Q: What does DFT-HSE06 give for the (010) surface of Sc2Te3 [C2/m] (6.1 Å film)?
A: The ionisation energy is 5.25 eV.

Q: What does BLYP give for hexagonal La3IrSn3Ge2 (10-10) [P-62m, #189] (t_film = 19.8 Å) (remark: doubtful: the cells may differ in a second way, such as a distortion that only some of them made, so their differences needn't come from the stated change)?
A: The electronic DOS in a window of about ±0.2 eV centered on the Fermi energy is 0.446 states/eV per atom.

Q: What does DFT (LDA) give for monoclinic TiNbO4 [Cm, #8]?
A: The electronic DOS in a window of about ±0.4 eV centered on the Fermi energy is 0.485 states/eV per atom.

Q: What does DFT-r2SCAN give for N substituting for C (site 5 of 6) in Ta2TiSi3C6 [P3m1] (1 in 18)?
A: The substitution energy E_sub is -1.65 eV.

Q: What does AM05 give for the point defect Hf(Sc) in orthorhombic ScNiZn4 [Pmma, #51] (1 of 4 replaced) (remark: doubtful: it includes the strain energy of another functional's geometry)?
A: The substitution energy E_sub is 0.41 eV.

Q: What does DFT-HSE06 give for tetragonal Sc3Au2Cu (110) [P4/mmm, #123] (t_film = 9.4 Å)?
A: The vacuum work function is 3.70 eV.

Task: estimate the DFT-r2SCAN result for tetragonal CdHg2S3 (100) [I-4m2, #119] (t_film = 6.2 Å).
Answer: ionisation energy 5.81 eV

Q: What does DFT-r2SCAN give for a neutral Cu vacancy in NbVCu2Ge4 [P4mm] (32-atom cell)?
A: The average displacement of first-nearest-neighbor atoms away from the defect site is -0.058 Å and the maximum displacement of a host atom from its unrelaxed position is 0.135 Å.

Q: What does DFT-r2SCAN give for hexagonal TiCo6Si6 (10-11) [P6/mmm, #191] (t_film = 10.9 Å) (remark: doubtful)?
A: The average nearest-neighbour interatomic distance is 2.312 Å, the slab thickness between the outermost nuclei is 9.718 Å and the minimum nearest-neighbour distance is 2.231 Å.

Task: estimate the HISS result for tetragonal Ca2Pd4InSb3 [P-4m2, #115].
Answer: electronic DOS in a window of about ±0.4 eV centered on the Fermi energy 0.391 states/eV per atom

As measured, bulk Li2ZrO3 (C2/c) has a smallest direct gap of 5.5 eV (powder, UV-vis diffuse reflectance).
Task: estimate the HSE12s result for orthorhombic lithium zirconium oxide (010) [Cmmm, #65] (t_film = 9.5 Å).
Answer: calculated smallest valence-to-conduction band gap at the same k-point 6.142 eV

Q: What does PET-OMat-S (machine-learned potential) give for orthorhombic FeRuCoNi [Fmmm, #69]?
A: The aggregate shear-wave velocity VS is 3.154 km s⁻¹ and the elastic Debye temperature θD is 457.9 K.

Q: What does DFT-r2SCAN give for monoclinic nickel(II) metavanadate (001) [C2/c, #15] (t_film = 10.6 Å)?
A: The ionisation energy is 7.93 eV.

Task: estimate the DFT-r2SCAN result for the (10-10) surface of MgLaZn [P-62m] (12.7 Å film).
Answer: surface energy 1.05 J m⁻²

Task: estimate the DFT-r2SCAN result for triclinic TiGa6AlAs8 [P1, #1] (middle dopant–dopant configuration) (remark: doubtful: the reference from which the result counts may be unsound).
Answer: defect pairing energy (negative when pairing is favourable) -0.237 eV

Task: estimate the DFT-r2SCAN result for the point defect Zn(Cd)⁰ (6-fold site) in orthorhombic Cd3ZnSn2O8 [Imm2, #44] (28-atom supercell, referenced to the pure elements).
Answer: E_form -0.72 eV

Task: estimate the DFT (LDA) result for the point defect In(Al) (6-fold site) in trigonal Pt2Al3 [P-3m1, #164] (1 of 27 replaced).
Answer: electronic DOS in a window of about ±0.4 eV centered on the Fermi energy 0.197 states/eV per atom

Task: estimate the r2SCAN+SOC result for orthorhombic W2B3 (100) [Imm2, #44] (t_film = 6.1 Å) (remark: doubtful: it includes the strain energy of another functional's geometry).
Answer: surface energy 3.42 J m⁻²

Task: estimate the PET-OMat-S (machine-learned potential) result for tetragonal InSn3Se4 (110) [P4/mmm, #123] (t_film = 8.9 Å).
Answer: surface energy 0.18 J m⁻²

Q: What does PET-MAD-S 1.6 (machine-learned potential) give for trigonal FrAg3S2 [P-3m1, #164] (remark: doubtful: it relaxed to a cell whose proportions differ from the given one's by over 8%)?
A: The V/N is 32.1 Å^3/atom.

Q: What does rVV10 give for a freestanding sheet of monoclinic Sb2CrS6 [C2/m, #12] (1 layer thick)?
A: The calculated Eg is 0.00 eV.

Task: estimate the DFT-r2SCAN result for the (110) surface of Y4AgZn [P4/mmm] (7.5 Å film).
Answer: average nearest-neighbour interatomic distance 3.027 Å, slab thickness between the outermost nuclei 4.872 Å and minimum nearest-neighbour distance 2.984 Å

Task: estimate the DFT-PBEsol result for Rh4Co [R-3m].
Answer: total magnetic moment per atom 0.38 μB/atom

Q: What does r2SCAN+SOC give for the point defect V(Al)⁰ in tetragonal MgZr2Al [P4/mmm, #123] (calculated in a cell of 36 atoms)?
A: The electronic DOS in a window of about ±0.4 eV centered on the Fermi energy is 0.823 states/eV per atom.